Ti2Ag4SeSTe4 (Cm, #8)
functional: r2SCAN
average volume per atom: 28.6 Å³ per atom

GeSi5C2 (Amm2, #38), P = 4.5 GPa
functional: LDA
average volume per atom: 14.3 Å³ per atom

ZrCdAg2S4 (I-42m, #121), -0.5% (100) biaxial strain
functional: PET-MAD-S 1.6 (machine-learned potential)
average volume per atom: 24.5 Å³ per atom

Al2GaAs3 (I-4m2, #119), ε_[001] = -1%, uniaxial
functional: r2SCAN
average volume per atom: 22.8 Å³ per atom

fluorite-type LaH2 (Fm-3m, #225)
functional: optPBE-vdW
average volume per atom: 15.2 Å³ per atom
observed: volume = 15.00 Å³/atom (diffraction)

RbAu (Fm-3m)
functional: HSE06
average volume per atom: 45.6 Å³ per atom
observed: RbAu (Pm-3m): volume = 34.41 Å³/atom (293 K, diffraction)

Rb4SeTe (R-3m, #166)
functional: LDA
average volume per atom: 43.1 Å³ per atom

Sr2CaSbBr2Cl (P4/mmm)
functional: PBEsol+D3
average volume per atom: 33.4 Å³ per atom